Simulation summary

Formula & Symmetry & Functional & Average volume per atom [Å^3/atom] & experimental value \\
\hline
Pt2CuIn & P4/mmm & r2SCAN & 15.4 & - \\
rhombohedral RbBrF & R-3m, #166 & r2SCAN+rVV10 & 31.1 & - \\
hexagonal SrPt3Be2 & P6/mmm, #191 & r2SCAN & 15.6 & - \\
cubic Sc3InO & Pm-3m, #221 & r2SCAN & 17.4 & - \\
LiPdCdIn & F-43m & r2SCAN & 17.2 & - \\
Na2MgSiSe4 & I-42m & r2SCAN+rVV10 & 22.9 & - \\
tetragonal Cd2OF2 & I-42d, #122 & r2SCAN+D4 & 14.8 & - \\
cubic CsSrH3 & Pm-3m, #221 & r2SCAN+rVV10 & 22.5 & - \\
rhombohedral MgAl2Cl6 & R-3, #148 & r2SCAN & 26.8 & - \\
rhombohedral antimony telluride & - & r2SCAN+rVV10 & 32.8 & volume 31.24 Å³/atom (diffraction) \\
triclinic Li2B5N5(BH4)2 & P1, #1 & r2SCAN+rVV10 & 8.8 & - \\
perovskite SrPdH3 & - & r2SCAN & 11.2 & - \\
tetragonal SrBi2O4 & I4/mmm, #139 & HSE06 & 18.7 & - \\
rhombohedral antimony phosphide & R3m, #160 & r2SCAN & 23.7 & - \\
hexagonal NaLi4CuN2 & P6/mmm, #191 & r2SCAN & 12.0 & - \\
tetragonal LiAgBr2 & P-4m2, #115 & r2SCAN & 27.6 & - \\
triclinic Hg2Mo2O7 & P-1, #2 & r2SCAN & 18.0 & - \\
tetragonal NaTlTe2 & I4/mcm, #140 & r2SCAN+rVV10 & 31.1 & - \\
monoclinic LaH2S2Cl & P2_1/m, #11 & r2SCAN & 19.8 & - \\
tetragonal bismuth titanate & - & r2SCAN & 12.5 & Bi4Ti3O12 (Fmmm): volume 12.97 Å³/atom (diffraction) \\
trigonal LiScB2C2 & P-3m1, #164 & r2SCAN & 8.4 & - \\
LaPtP & P63/mmc & optB86b-vdW & 21.0 & - \\
tetragonal Y2RhH2 & I4/mmm, #139 & r2SCAN & 15.0 & - \\
orthorhombic Ge2Se3Cl2 & Amm2, #38 & rev-vdW-DF2 & 27.5 & - \\
rhombohedral Ba3GeO & R-3c, #167 & r2SCAN & 31.0 & - \\
orthorhombic KNa2AgO2 & Pnnm, #58 & r2SCAN & 18.0 & - \\
monoclinic KAg3Nb4O12 & Pm, #6 & r2SCAN & 12.5 & - \\
Na2ScInO4 & R-3m & r2SCAN+rVV10 & 11.9 & - \\
hexagonal SnNbS2 & P6_3/mmc, #194 & r2SCAN & 21.2 & volume 20.78 Å³/atom (diffraction) \\
hexagonal YCuSn & P6_3mc, #186 & r2SCAN & 21.5 & - \\
RbZr3C2O2 & R-3m & PBEsol & 13.8 & - \\
Ra2ZnTeO6 & Fm-3m & r2SCAN & 14.2 & - \\